Computed values

CeNi5Sn [P63/mmc]; DFT (r2SCAN); maximum spin moment within an atomic sphere: 0.45 Bohr magnetons; min E(other magnetic orders) − min E(altermagnetic orders): -2.3 meV per magnetic atom
CoNi5Ga6 [Immm]; DFT (r2SCAN); maximum spin moment within an atomic sphere: 1.27 Bohr magnetons
La5CrPb3 [P-62m]; DFT (r2SCAN); maximum spin moment within an atomic sphere: 3.76 Bohr magnetons; min E(other magnetic orders) − min E(altermagnetic orders): -114 meV per magnetic atom
Ag2OsCl4F2 [C2/m]; r2SCAN+rVV10; maximum spin moment within an atomic sphere: 0.92 Bohr magnetons
NaMnBi [P4/nmm]; r2SCAN+rVV10; maximum spin moment within an atomic sphere: 4.25 Bohr magnetons [observed: ordered moment 4.5 μB (powder, for Mn, 16 K, neutron diffraction)]
V12Sn3Si [Pmmm]; DFT (r2SCAN); maximum spin moment within an atomic sphere: 1.23 Bohr magnetons; min E(other magnetic orders) − min E(altermagnetic orders): -14 meV per magnetic atom
Cr5Si3 [I4/mcm]; DFT (r2SCAN); maximum spin moment within an atomic sphere: 2.34 Bohr magnetons; average spin splitting in the highest 1 eV of occupied states: 0.033 eV; mean spin-splitting energy over the first 1 eV of the unoccupied bands: 0.050 eV; maximum current spin polarization: 16 %
HfMnZn11 [C2/m]; DFT (r2SCAN); maximum spin moment within an atomic sphere: 3.50 Bohr magnetons
LaMn2Si3 [Cmcm]; DFT (r2SCAN); maximum spin moment within an atomic sphere: 2.25 Bohr magnetons; min E(other magnetic orders) − min E(altermagnetic orders): -366 meV per magnetic atom
HfFePtAl [F-43m]; DFT (r2SCAN); maximum spin moment within an atomic sphere: 1.93 Bohr magnetons
CaAgW2O8 [P-1]; DFT (r2SCAN); maximum spin moment within an atomic sphere: 0.39 Bohr magnetons
BaNi2(PO4)2 [R-3]; r2SCAN+U; maximum spin moment within an atomic sphere: 1.72 Bohr magnetons [observed: ordered moment 2 μB (for Ni, 4.2 K, neutron diffraction)]